Calculated properties

revTPSS predicts that maldonite (Au2Bi) has an E_form of -0.07 eV per atom.
PET-OMat-S (machine-learned potential) gives ordered Ta0.5Nb0.5Sb (Cm) a lowest ω_opt(Γ) (< 0 if imaginary) of 71.23 cm-1.
LDA gives Au2 Ca1 Se4 Zr1 (Imm2) (fixed PbAu2ZrSe4 cell) a mean density of states in a window of roughly ±0.2 eV centred on EF of 0.157 states/eV per atom.
optB88-vdW gives Ta2TiMoS8 (Pmm2) a mean density of states in a window of roughly ±0.4 eV centred on EF of 0.626 states/eV per atom.
PET-OMAD-S (machine-learned potential) gives Ir1 Mo4 Nb2 Pt1 (Pm) a lowest ω_opt(Γ) (< 0 if imaginary) of 87.04 cm-1.
SevenNet-0 (machine-learned potential) gives N3 V1 W2 (P-6m2) (remark: without LO-TO splitting) a highest optical phonon frequency at Γ of 575 cm-1.
LDA gives rock-salt YS (Fm-3m) a compression modulus of 111 GPa. Experiment gives it a bulk modulus of 96.95 GPa (single crystal, from ultrasonic single-crystal elastic constants).
Stillinger-Weber (force field) predicts that ordered Cd0.5Zn0.5Se0.5Te0.5 (R3m) (+0.8% equibiaxial strain in (0001)) (remark: without LO-TO splitting) has a highest optical phonon frequency at Γ of 295 cm-1.
PET-OMAD-S (machine-learned potential) predicts that Nb1 Si8 Ti2 Zr1 (Amm2) has a volume of 14.7 Å^3/atom.
LDA gives CoBr2 (P-3m1) a highest spin magnetic moment among all atomic sites of 2.225 μ_B. As measured, it has an ordered moment of 2.86 μB (for Co, 4.2 K).
r2SCAN predicts that ordered SrZr0.5Hf0.5O3 (P4/mmm) has a calculated electronic band gap of 4.04 eV.
LDA gives 3R-TaS2 a C13 of 13.67 GPa, a C33 of 72.19 GPa, a C44 of 17.14 GPa and a νH of 0.254.
r2SCAN predicts that Mn1 N2 Sn1 (P3m1) has a calculated electronic band gap of 0.00 eV.
PBEsol gives La1 O9 Ta3 (C2/m) (uniaxially strained by +2% along [010], zero transverse strain) (remark: doubtful) a CBM effective mass of 0.47 mₑ.
SCAN gives ordered Sn0.5Si1.5GeC (Cmm2) (remark: doubtful: it includes the strain energy of another functional's geometry) an E_form of 0.39 eV per atom.
PET-OMat-S (machine-learned potential) predicts that InAlN2 (I41/amd) has an E_form of -0.33 eV per atom.
PBE gives B2 Fe1 Ni1 (Amm2) a largest Fe–ligand distance in the first coordination shell of 2.154 angstrom.
PBE gives C1 Hf1 N2 Zr2 (C2) a volume of 12.3 Å^3/atom.
PET-MAD-S 1.6 (machine-learned potential) gives hcp Ru (under 2 GPa) a volume of 13.4 Å^3/atom. Experimentally, Ru (P63/mmc) at ambient pressure has a volume of 13.57 Å³/atom (diffraction).
LDA gives Pb2Bi2Se5 (P-3m1) (remark: without LO-TO splitting) a highest optical phonon frequency at Γ of 177 cm-1.
vdW-DF2 gives Au2 Ge2 Te5 (P3m1) a mean density of states in a window of roughly ±0.4 eV centred on EF of 0.558 states/eV per atom.
PET-MAD-S 1.6 (machine-learned potential) gives C1 Na6 Se1 (P-6m2) a volume of 22.3 Å^3/atom.
MS2 gives Ca1 Mn4 O8 (R-3m) a net spin moment of 0.77 μB/atom.
PBE gives Ag3 Cu3 In2 (Pmm2) a ρ of 9.173 g/cm^3, an average nearest-neighbour interatomic distance of 2.789 angstrom, a unit-cell parameter a of 4.587 angstrom, a cell parameter along the b axis of 5.851 angstrom, a cell length c of 5.017 angstrom and a mean In-site bond distance (CN = 12) of 2.886 angstrom.